Formula  Symmetry  Case  Theory  Remark  Calculated bandgap energy [eV]  expt.
IrRh  I41/amd  -  rev-vdW-DF2  -  0.00  -
orthorhombic LiPr2Se3H  Immm, No. 71  -  HSE  doubtful  0.97  -
Cu4SnSiS6  Cm  -  B1WC  -  1.36  Cu2Sn0.5Si0.5S3 (alloy, Cc): band gap 1.4 eV
LaNiCuSi2  I-4m2  on the lattice of ZrNiCuSi2  r²SCAN+rVV10  -  0.00  -
monoclinic CaBi2S2O2  Cm, No. 8  -  HSE  -  1.69  -
monoclinic ordered In0.25Al0.75As0.25P0.25Sb0.5  Cm, No. 8  -  LDA  -  0.55  -
orthorhombic Ag2ZnGeS2Te2  Fmm2, No. 42  on the lattice of Ag2ZnSnS2Te2  vdW-DF-cx  -  0.00  -
tetragonal ZrVAg  P4/nmm, No. 129  at 7.5 GPa  LDA+SOC  -  0.00  -
HfLiNi  I4mm  -  AM05  -  0.00  -
anti-rutile dititanium nitride  -  -0.75% uniaxial strain along [110]  r²SCAN  -  0.00  -
orthorhombic Mg3RhGa2  Immm, No. 71  +2% uniaxial strain along [100], other dimensions held  GGA-PBEsol  -  0.00  -
rhombohedral ordered SnS0.2Se0.6Te0.2  R3m, No. 160  on the lattice of Ge5SSe3Te  TM  -  0.00  -
Al4N3P  P-43m  at 12 GPa  r²SCAN+D3(BJ)  doubtful: so small a gap may close between the k-points  0.03  -
Pd2P4S11O  P2  -  WC  -  1.11  -
MgZnO2  R3m  -4.5% uniaxial strain along [11-20], other dimensions held  r²SCAN  -  2.23  Mg0.5Zn0.5O (alloy): band gap 4.5 eV (film, metastable solid solution)
wurtzite indium monoantimonide  -  +1.5% uniaxial strain along [0001]  PBE0  -  0.87  unstrained InSb (F-43m): band gap 0.17 eV (298 K)
tetragonal ordered Ca0.8Sr0.2O  I4/m, No. 87  -  evGW0@r²SCAN  -  6.05  -
monoclinic NaInSTe  Cc, No. 9  -  sX-LDA  -  2.01  -
Ba2MgCu  R3m  -  SCAN  -  0.00  -
monoclinic Sr2ScNbO6  C2/m, No. 12  -  r²SCAN  -  3.46  -
tetragonal Na2CdSbH  P4/mmm, No. 123  -  LDA  -  0.00  -
orthorhombic VW  Amm2, No. 38  on the lattice of TiW  HSEsol  -  0.00  -
Ga4PBiSb2  R3m  -  HSE  -  0.00  -
tetragonal bismuth orthovanadate  I4_1/amd, No. 141  on the lattice of YVO4  HSE  -  3.30  -